Simulation summary

* trigonal VSe2 [P-3m1], sheet, 1L: DFT-LDA magnetic moment 0.00 μB per atom
* CaF2-type NiSi2(111) surface, 15.7 Å thin film: WC average DOS within approximately ±0.2 eV of the Fermi level 0.328 states/eV per atom
* Mg2CdHgI8 [Pm]: revPBE+D3 V/N 40.3 A^3/atom
* monoclinic Co4Pd3 [C2/m]: GGA-PBEsol V/N 12.4 A^3/atom
* K [Im-3m], (110) surface, 11.1 Å film: DFT-LDA (remark: doubtful: it includes the strain energy of another functional's geometry) γ_surf 0.13 J/m² [experiment: K (bcc, Im-3m): mean surface energy 0.149 J/m²]
* rhombohedral ordered Sc0.5Ga0.5N(10-10) surface [R-3m], 3.6 Å thin film: GGA-PBEsol EA 3.49 eV
* trigonal VSi3C4 [P3m1], N-for-C substitution (site 4 of 4), 1/16 substitution: GGA-PBE average DOS within approximately ±0.4 eV of the Fermi level 0.265 states/eV per atom, total spin moment ms of the cell 0.000 μB, largest atomic spin magnetic moment 0.000 μB
* chalcopyrite CdGeAs2 [I-42d], (110) surface, 8.4 Å film: PBE+D3(BJ) EA 4.36 eV
* Ge3Si3N8 [Cc], neutral N vacancy (site 4 of 8), 28-atom cell: MS2 total spin moment ms of the cell 1 μB, largest atomic spin magnetic moment 0.136 μB
* tetragonal InH2F [P4/mmm], S-for-F substitution, 1/8 substitution: DFT-LDA (remark: doubtful: it includes the strain energy of another functional's geometry) substitution energy E_sub 3.92 eV
* monoclinic ordered InTe0.25Se0.25S0.5 [Pm]: rev-vdW-DF2 calculated band gap Eg 0.35 eV
* monoclinic ordered Hf0.125Ti0.875Si [Pm], Zr-for-Ti substitution (site 7 of 7), 1/14 substitution: GGA-PBE average DOS within approximately ±0.4 eV of the Fermi level 0.410 states/eV per atom
* rhombohedral GaAlO3(11-20) surface [R3c], 4.9 Å thin film: GGA-PBE calculated smallest valence-to-conduction band gap at the same k-point 2.008 eV [experiment: GaAlO3 (alloy, R-3c): band gap 6.45 eV (film, XPS energy-loss onset)]
* tetragonal LaScGe(100) surface [I4/mmm], 8.6 Å thin film: r²SCAN γ_surf 1.18 J/m²
* orthorhombic WSeTe [Pnnm]: rev-vdW-DF2 calculated smallest valence-to-conduction band gap at the same k-point 0.898 eV
* monoclinic CoGe(100) surface, 17.4 Å thin film: GGA-PBE γ_surf 1.65 J/m²